Calculations on In2AlGaO6 (#146) with RPBE yield a hole effective mass mh* harmonically averaged over directions of 1.718 mₑ.
With revPBE+D3(BJ), we obtain for the (100) surface of MgAg3 (I4/mmm) (4.1 Å film) a WF of 4.02 eV.
Calculations on a sheet of PbSe (Cmcm) (1 layer) with DFT (LDA) yield a cleavage energy of 0.48 J/m².
Calculations on a rock-salt potassium chloride(110) slab (#225) (6.6 Å film) with DFT-PBEsol yield an ionisation energy of 5.66 eV. In experiments on KCl (Fm-3m), the ionisation energy is 8.72 eV (photoelectric threshold).
Calculations on an ordered RuGe0.5Si0.5(100) slab (#4) (14.4 Å film) with DFT-PBEsol (remark: doubtful: it includes the strain energy of another functional's geometry) yield a specific surface energy of 2.07 J/m².
Calculations on CsScMo2O8 (P-3m1) with DFT-PBE yield an E_f of -2.46 eV atom⁻¹.
With HSE03, we obtain for the (110) surface of zinc-blende GaSb (F-43m) (8.8 Å film) an ionisation energy of 4.81 eV. Measurements on it find an ionisation energy of 4.91 eV ((110) face).
Calculations on an YSc2N3(10-10) slab (#164) (8.5 Å film) with DFT-PBEsol yield a WF of 3.65 eV.
With RPBE, we obtain for TiNbRu2 (#123) a DOS near EF (about ±0.2 eV) of 0.751 states/eV per atom.
With vdW-DF-cx, we obtain for a CsCl-type HfRu(110) slab (13.6 Å film) a computed bandgap energy of 0.00 eV.
With PBE+D3(BJ), we obtain for neutral antisite S on the Cl sublattice in demicheleite-(Cl) (bismuth sulfide chloride) (24-atom cell) a cell spin magnetic moment of 1 Bohr magnetons and a maximum spin magnetic moment on a single atom of 0.544 Bohr magnetons.
With SevenNet-l3i5 (machine-learned potential), we obtain for MgZnHg2Te4 (#82) an incompressibility of 36 GPa.
Calculations on a neutral missing Sn atom in TiSnS3Se (#46) (24-atom cell) with DFT-PBE yield an average outward movement of the atoms coordinating the defect site of -0.330 Å and a largest displacement of a host atom of 2.144 Å.
Calculations on a neutral missing N atom (next to 6 Ti) in Hf2Ti2CN3 (#166) (32-atom cell, from the pure elements) with DFT-PBEsol (remark: doubtful: it includes the strain energy of another functional's geometry) yield an E_f of 3.13 eV.
With MACE-MPA-0 (machine-learned potential), we obtain for the (010) face of lautite (CuAsS) (5.7 Å film) a specific surface energy of 0.34 J/m².
Calculations on CdZnS2 (P-4m2) with DFT-r2SCAN yield an a of 3.957 Å and a cell parameter along the c axis of 5.710 Å.
With DFT-PBE, we obtain for an In3Ga2AlP6(100) slab (#5) (6.0 Å film) a CBM depth below vacuum of 4.65 eV.
With PBE+D3(BJ), we obtain for a two-dimensional crystal of In2GaS4 (#156) (1 layer) a DOS near EF (about ±0.2 eV) of 0.415 states/eV per atom.
Calculations on zinc-blende indium(III) arsenide (#216) with PET-OMat-S+D3(BJ) (machine-learned potential) yield a max. Γ phonon freq. (computed cell) of 208.8 1/cm.
Calculations on N-site Si in lithium nitride hydride (#88) (1 in 10) with DFT-r2SCAN yield an a of 4.911 Å, a cell parameter along the c axis of 10.07 Å, an average nearest-neighbor distance at the 8-coordinate dopant site of 2.440 Å and a volumetric strain based on volume per atom of 5.791 %.
With DFT-PBE, we obtain for Ag2CO3 (P21/m) a computed bandgap energy of 0.53 eV. When it is measured, the band gap is 2.5 eV (monoclinic).
Calculations on a neutral O interstitial defect in Rb2SbCl6 (#225) (36-atom cell) with DFT-r2SCAN yield a largest displacement of a host atom of 0.827 Å.
With DFT-r2SCAN, we obtain for a SnPb2S3(110) slab (#139) (11.9 Å film) a CBM depth below vacuum of 3.07 eV.
With SevenNet-0 (machine-learned potential), we obtain for ordered Sn0.5Si0.5C (#115) a cell volume per atom of 13.2 A^3/atom.